{"formula": "zinc-blende BP", "sg": "F-43m", "case": "(110) surface, 4.8 Å film", "xc": "DFT-PBEsol", "remark": "doubtful: it includes the strain energy of another functional's geometry", "surface energy σ [J m-2]": 2.19}
{"formula": "orthorhombic ordered Sn0.5Ge0.5O2(100) slab", "sg": "Pmn2_1, orthorhombic", "case": "6.1 Å slab", "xc": "DFT-PBE", "ionisation energy [eV]": 7.41}
{"formula": "NiSi2", "sg": "Fm-3m", "case": "(111) surface, 12.6 Å film", "xc": "WC", "density of states within about 0.2 eV of the Fermi energy [states/eV per atom]": 0.319}
{"formula": "hexagonal Ga3N2P", "sg": "P6_3mc, hexagonal", "case": "C incorporated on the N sublattice (CN) (site 1 of 2), 25% C substitution", "xc": "DFT (LDA)", "density of states within about 0.4 eV of the Fermi energy [states/eV per atom]": 0.123}
{"formula": "scheelite lutetium vanadate", "xc": "DFT-PBEsol", "formation enthalpy [eV/atom]": -3.05}
{"formula": "cubic zinc rhodate", "sg": "Fd-3m, cubic", "case": "neutral O monovacancy (VO), 56-atom supercell", "experiment": "undoped ZnRh2O4 (spinel, Fd-3m): band gap 2.2 eV (approximate)", "xc": "DFT (r2SCAN)", "computed maximum bandgap in the neighbourhood of the Fermi energy [eV]": 1.137, "computed energy gap between occupied and unoccupied states [eV]": 1.137}
{"formula": "WO3", "sg": "P4/nmm", "case": "Nb substituting for W, 12.5% Nb", "xc": "DFT (r2SCAN)", "remark": "doubtful", "c lattice constant [Å]": 3.959}
{"formula": "W2Mo", "sg": "I4/mmm", "case": "(001) surface, 9.4 Å film", "xc": "DFT (LDA)", "density of states within about 0.2 eV of the Fermi energy [states/eV per atom]": 1.026}
{"formula": "monoclinic ZrCS(010) slab", "sg": "C2/m, monoclinic", "case": "5.4 Å slab", "xc": "DFT-PBE", "workfunction [eV]": 3.77}
{"formula": "orthorhombic AuCu2Al", "sg": "Pmmm, orthorhombic", "xc": "MACE-MPA-0 (machine-learned potential)", "average volume per atom [Å3/atom]": 14.1}
{"formula": "V2ZnAl", "sg": "P4/mmm", "case": "(110) surface, 3.7 Å film", "xc": "DFT-PBE", "surface energy σ [J m-2]": 1.94}
{"formula": "dhcp elemental potassium(10-10) slab", "sg": "P6_3/mmc, hexagonal", "case": "16.3 Å slab", "xc": "DFT-PBEsol", "density of states within about 0.2 eV of the Fermi energy [states/eV per atom]": 0.813}
{"formula": "orthorhombic ordered PbZr0.5Ti0.5O3(010) slab", "sg": "Amm2, orthorhombic", "case": "8.0 Å slab", "xc": "DFT (r2SCAN)", "ionisation energy [eV]": 5.64}
{"formula": "rhombohedral RuNi", "sg": "R-3m, rhombohedral", "case": "Pd incorporated on the Ni sublattice (PdNi), 1 out of 16", "xc": "DFT (LDA)", "density of states within about 0.4 eV of the Fermi energy [states/eV per atom]": 1.501}
{"formula": "orthorhombic Ru5Si3(100) slab", "sg": "Pbam, orthorhombic", "case": "10.4 Å slab", "xc": "BLYP", "density of states within about 0.2 eV of the Fermi energy [states/eV per atom]": 0.862}
{"formula": "monoclinic Si8GeCSn6", "sg": "Cm, monoclinic", "xc": "PET-MAD-S 1.6 (machine-learned potential)", "incompressibility [GPa]": 68}
{"formula": "TiO2", "sg": "Pnma", "case": "Nb substituting for Ti, 1 in 8", "xc": "LAK", "remark": "doubtful: the moment doesn't fit the electron count, so bands are partly filled on this k-mesh", "net spin magnetic moment per cell [μ_B]": 0.743, "largest atomic spin magnetic moment [μ_B]": 0.177}
{"formula": "trigonal HfPtSe3Te", "sg": "P3m1, trigonal", "case": "P incorporated on the Se sublattice (PSe) (site 2 of 3), 16.7% P doping, -1% biaxial strain in the (0001) plane", "xc": "PBE+D3(BJ)", "a [Å]": 3.753, "c lattice constant [Å]": 11.35, "average distance from the impurity site to the 3 nearest atoms [Å]": 2.399, "atomic volume change ΔΩ/Ω_0 [%]": -1.350}
{"formula": "Sn2GeSiO8", "sg": "Pmmm", "case": "In substituting for Sn (site 2 of 2), 1 in 8", "xc": "PBEsol+D3(BJ)", "remark": "doubtful: it includes the strain energy of another functional's geometry", "substitutional energy [eV]": 1.68}
{"formula": "Heusler LiAg2In", "case": "Mg incorporated on the Ag sublattice (MgAg), 1 out of 16", "xc": "DFT-PBE", "remark": "doubtful", "substitutional energy [eV]": 0.09}
{"formula": "CsRbIn2Te4", "sg": "C2", "xc": "DFT-PBEsol", "a [Å]": 8.949, "b [Å]": 12.01, "c lattice constant [Å]": 7.132}
{"formula": "awaruite (Ni3Fe)", "case": "(111)-oriented surface, 4.0 Å slab", "xc": "DFT-PBEsol", "net spin moment [μB per atom]": 1.16}
{"formula": "cubic aluminium antimonide(110) slab", "case": "8.8 Å slab", "experiment": "ionisation energy 5.22 eV (single crystal, (110) face, 2e+17 carriers per cm³, 300 K, p-type, photoemission threshold)", "xc": "DFT (LDA)", "ionisation energy [eV]": 5.03}
{"formula": "rhombohedral Li2Mg4CoAu(11-20) slab", "sg": "R-3m, rhombohedral", "case": "4.5 Å slab", "xc": "WC", "density of states within about 0.2 eV of the Fermi energy [states/eV per atom]": 0.525}
{"formula": "rhombohedral AgAl(11-20) slab", "sg": "R-3m, rhombohedral", "case": "4.4 Å slab", "xc": "DFT-PBE", "density of states within about 0.2 eV of the Fermi energy [states/eV per atom]": 0.707}
{"formula": "MnP-type nickel monosilicide(100) slab", "case": "10.3 Å slab", "experiment": "bulk NiSi (Pnma): band gap 0 eV (a metal, no gap)", "xc": "DFT (LDA)", "computed energy band gap [eV]": 0.00}
{"formula": "hexagonal RhCo", "sg": "P-6m2, hexagonal", "xc": "DFT-PBE", "a [Å]": 2.659, "c lattice constant [Å]": 4.202, "density [g/cm³]": 10.44, "average nearest-neighbour interatomic distance [Å]": 2.602, "minimum atomic pair distance r_min [Å]": 2.602}
{"formula": "monoclinic CoNiSi2", "sg": "P2_1, monoclinic", "xc": "DFT-PBE", "remark": "doubtful: it includes the strain energy of another functional's geometry", "formation enthalpy [eV/atom]": -0.50}
{"formula": "SiC", "sg": "P63/mmc", "case": "neutral Si vacancy, 36-atom cell", "xc": "revPBE", "remark": "doubtful", "density of states within about 0.4 eV of the Fermi energy [states/eV per atom]": 0.250}
{"formula": "Sb2SeTe2", "case": "atomically thin sheet, biaxially strained in-plane by +0.75%", "xc": "revPBE", "remark": "doubtful", "electron affinity χ [eV]": 4.57}
{"formula": "orthorhombic TiPdSi2(100) slab", "sg": "Pmn2_1, orthorhombic", "case": "7.8 Å slab", "xc": "PET-OMAD-S (machine-learned potential)", "surface energy σ [J m-2]": 1.41}
{"formula": "trigonal Mg2AsI", "sg": "P3m1, trigonal", "case": "Au incorporated on the Mg sublattice (AuMg) (3-fold site), biaxially strained by -0.75% in the ordered crystal's own (0001) plane, 1 out of 18", "xc": "DFT (r2SCAN)", "substitutional energy [eV]": 2.00}